DFT results

With G0W0@r2SCAN, we obtain for GeP2 [No. 55] (gap: G0W0, wavelength: 589, thickness: 500) a calculated band gap by G0W0 to which the spectrum is moved of 2.03 eV.
With G0W0@r2SCAN, we obtain for spinel Lu2CdSe4 (gap: G0W0, wavelength: 589, thickness: 500) a calculated band gap by G0W0 to which the spectrum is moved of 2.02 eV.
With G0W0@r2SCAN, we obtain for spinel CdIn2Se4 [Fd-3m] (gap: G0W0, wavelength: 589, thickness: 500) a calculated band gap by G0W0 to which the spectrum is moved of 1.26 eV. When CdIn2Se4 (P-42m) is measured, the band gap is 1.55 eV (photocurrent spectral response in a photoelectrochemical cell).
With G0W0@r2SCAN, we obtain for Rb2Li2SnO4 [No. 2] (gap: G0W0, wavelength: 589, thickness: 500) a calculated band gap by G0W0 to which the spectrum is moved of 5.29 eV.
Calculations on AlSeCl [No. 58] (gap: G0W0, wavelength: 589, thickness: 500) with G0W0@r2SCAN yield a calculated band gap by G0W0 to which the spectrum is moved of 5.81 eV.
With G0W0@r2SCAN, we obtain for Ba5Ta4O15 [P-3m1] (gap: G0W0, wavelength: 589, thickness: 500) a calculated band gap by G0W0 to which the spectrum is moved of 5.09 eV. When it is measured, the band gap is 3.98 eV (powder, UV-vis diffuse reflectance).